DFT results

At the PBE0 level, a nanosheet of Pt₃S₂Se₄ in C2/m, #12 (2-layer) shows a calculated lowest direct bandgap of 1.639 eV.

At the DFT-PBE level, a nanosheet of Ge₄H shows a calculated lowest direct bandgap of 0.239 eV.

At the HSE06@PBE level, InGaAlAs3 in Imm2 shows a calculated lowest direct bandgap of 1.209 eV.

Experiment gives GaTe (C2/m) a band gap of 1.67 eV (nanostructure, 4 layers, room-temperature photoluminescence peak). At the HSE06@PBE level, a sheet of monoclinic GaTe in C2/m (2 layers) shows a calculated lowest direct bandgap of 1.841 eV.

At the HSE06@PBE level, a (010) slab of ordered Ga₀.₅Al₀.₅As in Cm, #8 (6.0-Å-thick slab) shows a calculated lowest direct bandgap of 1.567 eV.

According to DFT-PBEsol, a (112̄0) slab of InAlCO in P3m1, #156 (3.5-Å-thick slab) has a calculated lowest direct bandgap of 1.572 eV.

Experimentally, MgZnO2 (alloy, P63mc) has a band gap of 4.5 eV (film). At the DFT-PBE level, the (11-20) surface of MgZnO2 in R-3m (6.0 Å film) shows a calculated lowest direct bandgap of 1.154 eV.

According to DFT-HSE06, the (11-20) surface of Sn4GeSeTe4 in R3m (8.7 Å film) has a calculated lowest direct bandgap of 1.238 eV.

At the PBE0@PBE level, the (100) surface of cristobalite-type AlPO4 in I-4 (7.6 Å film) shows a calculated lowest direct bandgap of 6.253 eV.

According to HSE06@PBE, a (100) slab of TaAlO₄ in C2/m, #12 (11.6-Å-thick slab) has a calculated lowest direct bandgap of 5.934 eV.

At the rev-vdW-DF2 level, the (010) surface of Al4P3As in Cm (7.8 Å film) shows a calculated lowest direct bandgap of 1.527 eV.

At the HSE06@PBE level, a (101̄0) slab of AlGa₅N₆ in P31m, #157 (14.4-Å-thick slab) shows a calculated lowest direct bandgap of 3.195 eV.

In experiments on bulk CdSe (sphalerite, F-43m), the band gap is 1.7 eV (300 K, direct). According to DFT-HSE06, a (110) slab of sphalerite-type CdSe (6.6-Å-thick slab) has a calculated lowest direct bandgap of 2.344 eV.

Measurements on bulk PbS (rocksalt, Fm-3m) find a smallest direct gap of 0.41 eV (300 K, direct). According to HSEsol, a (001) slab of galena (PbS) in Fm3̄m, #225 (11.8-Å-thick slab) has a calculated lowest direct bandgap of 1.696 eV.

Experimentally, bulk MgO (Fm-3m) has a band gap of 7.8 eV. According to DFT-HSE06, a (001) slab of periclase (MgO) (16.8-Å-thick slab) has a calculated lowest direct bandgap of 5.028 eV.

Experiment gives bulk In4Se3 (Pnnm) a band gap of 0.65 eV. At the DFT-HSE06 level, the (110) surface of In4Se3 in Pnnm (9.3 Å film) (remark: doubtful: the step to a band edge, which was taken from another method's bands, may not hold here) shows a calculated lowest direct bandgap of 0.582 eV.

According to DFT-HSE06, a (112̄0) slab of 3R-CuLaO₂ (5.8-Å-thick slab) has a calculated lowest direct bandgap of 3.121 eV.

At the HSEsol level, a (010) slab of SnHfO₄ in Pnc2, #30 (9.8-Å-thick slab) shows a calculated lowest direct bandgap of 3.948 eV.

At the HSE06@PBE level, pyrite-type ZnSe2 in Pa-3 shows a calculated lowest direct bandgap of 1.775 eV.

According to HSE06@PBE, the (100) surface of SnGeSi4 in Imm2 (8.1 Å film, hydrogen-capped) has a calculated lowest direct bandgap of 1.575 eV.

At the r2SCAN+D3(BJ) level, a nanosheet of ordered SnSe₀.₅S₁.₅ in P3̄m1, #164 (layer count 1) shows a calculated lowest direct bandgap of 1.625 eV.

According to optB88-vdW, a (101̄0)-oriented slab of Al₅GaN₆ (thickness ≈ 9 Å, indexed as {11-20} in the underlying hexagonal cell, In substituted for the outermost Al) has a calculated lowest direct bandgap of 1.226 eV.

At the DFT-HSE06 level, a (112̄0) slab of ordered CdS₀.₅Se₀.₅ in P3m1, #156 (8.4-Å-thick slab) shows a calculated lowest direct bandgap of 2.716 eV.

According to DFT (LDA), Janus SnSSe has a calculated lowest direct bandgap of 1.018 eV.